Calculated properties

- Sc2O2Te in P6_3/mmc, hexagonal: r²SCAN+rVV10 bulk modulus 122 GPa
- MnVBO4 in Pnma: r²SCAN+U bulk modulus 165 GPa
- LiCa6Ni3O12 in R-3: r2SCAN bulk modulus 131 GPa
- Ca3MnAsF5 in R-3m, rhombohedral: r²SCAN+U bulk modulus 71 GPa
- L21 Co2ZrSn: r2SCAN bulk modulus 162 GPa
- orthorhombic NiSe2: r2SCAN bulk modulus 78 GPa
- TiMo3B8 in P21/m: r2SCAN bulk modulus 301 GPa
- Mn4IrPd3 in P4mm, tetragonal: r2SCAN bulk modulus 143 GPa
- Li3MgFe4As4 in Pmm2: r2SCAN bulk modulus 63 GPa
- WNi2B2 in C2/m, monoclinic: PBEsol bulk modulus 292 GPa
- WN2 in P63/mmc: r2SCAN bulk modulus 378 GPa
- ullmannite-type IrSbSe in P2_13, cubic: r²SCAN+rVV10 bulk modulus 148 GPa
- Th3Os2Ga2 in Immm, orthorhombic: r2SCAN bulk modulus 117 GPa
- Cu3SnO5 in C2/c, monoclinic: r²SCAN+U bulk modulus 107 GPa
- CuZn2AlTe4 in I-42m, tetragonal: r²SCAN+rVV10 bulk modulus 55 GPa
- CaPb2Cd5O8 in I4/mmm, tetragonal: r2SCAN bulk modulus 127 GPa
- Sr4Be4Si19 in I-43m, cubic: r2SCAN bulk modulus 79 GPa
- infinite-layer CaCuO2: r2SCAN bulk modulus 137 GPa [experiment: bulk modulus = 96 GPa]
- In3CrO6 in R-3, rhombohedral: r²SCAN+U bulk modulus 179 GPa
- MnRuGa6 in Cmmm: r2SCAN bulk modulus 105 GPa
- HgZn3Se3S in R3m, rhombohedral: r2SCAN bulk modulus 64 GPa
- RbZnSb in P4/nmm, tetragonal: r²SCAN+rVV10 bulk modulus 25 GPa
- Re2Ru3Os2Ir5 in Pm, monoclinic: r2SCAN bulk modulus 388 GPa
- LiMnAs in P4/nmm: r2SCAN bulk modulus 48 GPa
- Li3GaP2 in Cmce: r2SCAN bulk modulus 50 GPa
- CsCuFe2Se4 in Pma2: r2SCAN bulk modulus 20 GPa
- MnCoB4 in Pmn21: r2SCAN bulk modulus 316 GPa
- K4CdSbAs in R3m, rhombohedral: r2SCAN bulk modulus 14 GPa
- V12Mo3C14 in P6_3/mcm, hexagonal: r2SCAN bulk modulus 297 GPa
- tetragonal SiS2 in I-42d: r2SCAN bulk modulus 30 GPa
- CoSO3·5H2O in P1, triclinic: r²SCAN+rVV10 bulk modulus 38 GPa
- AlPO4 in P-43n, cubic: r²SCAN+rVV10 bulk modulus 17 GPa [experiment: AlPO4 (berlinite, P3121): bulk modulus = 36 GPa (single crystal, isothermal, pressure derivative assumed 4, static compression)]